Calculated properties

rock salt indium nitride by r2SCAN meta-GGA -> calculated smallest direct gap 1.251 eV [experiment: InN (P63mc): band gap = 0.7 eV (300 K, direct)]
InGa3O6 [No. 146], under biaxial strain of +1% in the (0001) plane by HSE06@PBE -> calculated smallest direct gap 4.054 eV [experiment: In0.5Ga1.5O3 (alloy, monoclinic beta-Ga2O3 type (dominant), C2/m): band gap = 4.55 eV (film)]
rutile hafnia by GW (G₀W₀@PBEsol) -> calculated smallest direct gap 5.567 eV [experiment: HfO2 (monoclinic, P21/c): smallest direct gap = 5.61 eV (powder, 300 K, diffuse reflectance)]
HfWO5 [No. 7], strained +1.5% in shear between [010] and [100] by LAK -> calculated smallest direct gap 1.424 eV
SnSiO4 [No. 216] by HSE06@PBE -> calculated smallest direct gap 4.696 eV
GeSi2O6 [C222], +1% biaxial strain in the (001) plane by DFT (PBE) -> calculated smallest direct gap 4.660 eV
NaLiTaNbO6 [No. 146] by PW91 -> calculated smallest direct gap 3.116 eV
PbHfO2S [No. 123], 2.5 GPa by HSE06@PBE -> calculated smallest direct gap 1.963 eV